Crystal & Symmetry & Case & Functional & Remark & Result & expt. \\
\hline
Cu3Au-type NbIr$_3$ & - & - & vdW-DF-cx & - & volume per atom 14.7 Å^3/atom & volume = 14.75 Å³/atom (diffraction) \\
InGaAs$_2$ & P3m1, no. 156 & - & PBE & - & VRH shear modulus G 29.26 GPa; modulus of elasticity (Hill average) 74.00 GPa; elastic stiffness constant C$_{11}$ 93.14 GPa; elastic stiffness constant C$_{12}$ 35.45 GPa; elastic stiffness constant C$_{13}$ 25.64 GPa; elastic stiffness constant C$_{33}$ 112.5 GPa & - \\
TaVN & P4/nmm, no. 129 & - & PBEsol & - & enthalpy of formation -1.01 eV per atom & - \\
Ga3AlN4 & P-43m & +1% uniaxial strain along [111], other dimensions held & HSE06@PBE & - & theoretical bandgap energy 3.54 eV & Al0.25Ga0.75N (alloy, amorphous): optical gap = 4.1 eV (film, from transmission cutoff near 300 nm, UV-visible transmission) \\
Tl3GeF7 & P4/mbm & +1.6% biaxial strain in the (001) plane & r2SCAN & - & perpendicular strain ε$_⊥$ along the (001) normal -1.607 % & - \\
rock-salt sodium bromide & Fm$\bar{3}$m, no. 225 & +2.4% biaxial strain in the (001) plane & HSE06@PBE & - & theoretical smallest direct gap 5.052 eV & unstrained NaBr (Fm-3m): band gap = 7.4 eV \\
zirconium ditelluride & P$\bar{3}$m1, no. 164 & on the lattice of RhTe2 & vdW-DF & doubtful: it relaxed to a cell whose proportions differ from the given one's by over 8% & D(E) averaged from about 0.2 eV below to about 0.2 eV above E$_F$ 0.273 states/eV per atom; ⟨v$_F$⟩ 3.957 10⁵ m/s & - \\
InBN$_2$ & P$\bar{4}$m2, no. 115 & - & PBEsol & - & electron effective mass 0.16 m_0 & - \\
SnGe$_3$Te$_4$ & C2/m, no. 12 & +1.6% uniaxial strain along [001], other dimensions held & PBEsol & - & elastic strain energy 2.033 meV atom⁻¹; uniaxial stress σ (positive in tension) 1.526 GPa & - \\
Ge3N4 & P31c & +3% biaxial strain in the (11-20) plane, other dimensions held & CHGNet 0.3.0 (machine-learned potential) & - & elastic strain energy 18.94 meV atom⁻¹; ⟨σ$_∥$⟩ (tension positive) 7.363 GPa & - \\
SnHgSeTe & Pmm2 & +3% uniaxial strain along [010] & r2SCAN & - & D(E) averaged from about 0.2 eV below to about 0.2 eV above E$_F$ 0.194 states/eV per atom; ⟨v$_F$⟩ 6.917 10⁵ m/s; elastic strain energy 6.272 meV atom⁻¹; uniaxial stress σ (positive in tension) 2.282 GPa & - \\
Ni$_2$PClBr$_2$ & - & freestanding sheet, +1.5% uniaxial strain in its plane, at right angles to a shortest lattice vector & RPBE & - & total magnetic moment per atom 0.18 Bohr magnetons per atom & - \\
Ag2CoAl & Fm-3m & - & WC & - & D(E) averaged from about 0.2 eV below to about 0.2 eV above E$_F$ 1.165 states/eV per atom; ⟨v$_F$⟩ 2.676 10⁵ m/s; near-E$_F$ spin polarization -68.19 %; largest on-site spin moment 1.295 μB & - \\
vacancy-ordered double perovskite cesium hexachlorostannate(IV) & Fm$\bar{3}$m, no. 225 & -1.2% biaxial strain in the (001) plane & vdW-DF-cx & - & volume per atom 30.6 Å^3/atom & unstrained Cs2SnCl6 (Fm-3m): volume = 30.97 Å³/atom (diffraction) \\
NbMo2ReS8 & Imm2 & - & GFN1-xTB (tight binding) & doubtful & electron effective mass 3.61 m_0 & - \\
tantalum(V) oxide & Cm, no. 8 & - & LDA & doubtful: it includes the strain energy of another functional's geometry & enthalpy of formation -3.12 eV per atom & Ta2O5 (β): formation enthalpy = -489 kcal/mol (powder, 298.15 K, combustion bomb calorimetry) \\